DFT results

- Si6C5Ge (P3m1): DFT-LDA volume per atom 12.0 A^3/atom
- Na4VSiF12 (R-3m): MACE-MPA-0 (machine-learned potential) volume per atom 13.5 A^3/atom
- FeSi-type RuSi (P213), +3.6% biaxial strain in the (001) plane: DFT-LDA volume per atom 13.2 A^3/atom
- B2 MgAu (Pm-3m): PET-MAD-S 1.6 (machine-learned potential) volume per atom 17.6 A^3/atom [measured: volume = 17.31 Å³/atom (diffraction)]
- VPt2Si3 (Pmc21): MACE-MPA-0 (machine-learned potential) volume per atom 14.5 A^3/atom
- Sn2SSe3 (P-3m1), 25% unlike-species pairs, P-3m1 ordering: PBE+D3(BJ) volume per atom 24.7 A^3/atom
- HfTaN2 (Amm2), uniaxial strain ε = +3% along [001]: PET-OMat-S (machine-learned potential) volume per atom 11.3 A^3/atom
- Mg7MnAs4 (P-42m), P = 1 GPa: MACE-MPA-0 (machine-learned potential) (remark: doubtful: it relaxed to a cell whose proportions differ from the given one's by over 8%) volume per atom 22.2 A^3/atom
- CoNiCu (I4mm): PET-OMat-S (machine-learned potential) volume per atom 11.1 A^3/atom
- CsCl-type MgEr: r2SCAN meta-GGA (remark: doubtful) volume per atom 27.2 A^3/atom [measured: volume = 26.49 Å³/atom (diffraction)]
- NaZn2Al2 (I4/mmm): DFT-LDA volume per atom 18.1 A^3/atom
- CSn3 (P-4m2): PET-OMat-S (machine-learned potential) volume per atom 25.0 A^3/atom